| formula | space group | case | expt. | method | remark | result |
|---|---|---|---|---|---|---|
| monoclinic CaN2Cl2 | C2/m | (001)-plane biaxial strain: +2.4%, cell clamped out of plane | - | HSE06+D3 | - | computed lowest direct band-gap energy E_dir 7.221 eV; strain energy per atom 2.618 meV per atom; half-trace of the in-plane stress tensor (compression negative) 0.882 GPa |
| cubic Y3SnSb4 | Pm-3m | - | - | PET-OMAD-S (machine-learned potential) | - | volume per atom 29.1 A^3/atom |
| tetragonal W4PdSi5 | P4/mmm | - | - | DFT (PBEsol) | - | volume per atom 13.9 A^3/atom |
| tetragonal Mg2NbPd3 | P4/mmm | (100) in-plane biaxial strain of -1% | - | MACE-MPA-0 (machine-learned potential) | without LO-TO splitting | highest optical phonon frequency at Γ 279 cm⁻¹ |
| LaY2TiO | P4/mmm | - | - | SevenNet-0 (machine-learned potential) | - | G_VRH 22.61 GPa; E_Hill 60.85 GPa; C11 95.86 GPa; C12 49.26 GPa; C13 49.57 GPa; C33 104.1 GPa |
| cubic Ca2TiPbO6 | Fm-3m | - | - | r2SCAN meta-GGA | - | computed E_gap 2.71 eV |
| CdHe2SnF6 | Fm-3m | - | - | SevenNet-l3i5 (machine-learned potential) | - | formation energy -1.91 eV per atom |
| rhombohedral In3Ga2Tl2P7 | R3m | - | - | r2SCAN meta-GGA | - | formation energy -0.23 eV per atom |
| rhombohedral ScLiS2 | R-3m | - | - | DFT (PBEsol) | - | computed E_gap 1.63 eV |
| orthorhombic TiSSe | Pmn21 | constrained to the SnSSe lattice | - | r²SCAN+D3(BJ) | without LO-TO splitting | highest optical phonon frequency at Γ 337 cm⁻¹ |
| MgHg2Be2S5 | Imm2 | - | - | DFT (PBEsol) | - | volume per atom 19.8 A^3/atom |
| InAl3NSb3 | R3m | - | - | DFT (PBEsol) | without LO-TO splitting | highest optical phonon frequency at Γ 535 cm⁻¹ |
| rock-salt HgS | - | - | HgS (F-43m): volume 25.05 Å³/atom (diffraction) | HISS | - | volume per atom 20.6 A^3/atom |
| tetragonal OsB | I41md | - | - | rev-vdW-DF2 | - | density of states N(E) averaged over approximately EF ± 0.2 eV 0.542 states/eV per atom; average electron speed at the Fermi level 3.848 10⁵ m/s |
| tetragonal TiPtCu | P4/nmm | constrained to the TiPtAu lattice | - | r²SCAN+SOC | - | density of states N(E) averaged over approximately EF ± 0.2 eV 0.405 states/eV per atom |
| K2CoF2Br2 | C2/m | - | - | TASK | - | magnetization M 0.43 Bohr magnetons per atom |
| orthorhombic K3AgCl4 | Cmmm | - | - | r2SCAN meta-GGA | - | lowest optical-branch frequency at the BZ center (negative for an imaginary mode) 31.52 cm⁻¹; mean electronic dielectric constant ε∞ 2.617; n_avg (long-wavelength limit, mean over directions) 1.618 |
| Ga3AlP2Sb2 | Cmm2 | - | - | BLYP | - | volume per atom 27.1 A^3/atom |
| fluorite-type SrCl2 | Fm-3m | - | formation enthalpy -828 kJ/mol | r2SCAN meta-GGA | - | formation energy -2.85 eV per atom |
| IrNi2Ag | R-3m | - | - | DFT (PBEsol) | without LO-TO splitting | highest optical phonon frequency at Γ 259 cm⁻¹ |
| orthorhombic PdCu5 | Cmmm | - | - | r2SCAN meta-GGA | without LO-TO splitting | highest optical phonon frequency at Γ 247 cm⁻¹ |
| orthorhombic NbTiAl | Imma | - | - | r2SCAN meta-GGA | - | volume per atom 16.8 A^3/atom |
| cubic HfAuZn2 | F-43m | - | - | SevenNet-l3i5 (machine-learned potential) | - | lowest optical-branch frequency at the BZ center (negative for an imaginary mode) 77.64 cm⁻¹ |
| trigonal In4Al2AsSb5 | P3m1 | - | - | AM05 | - | formation energy -0.10 eV per atom |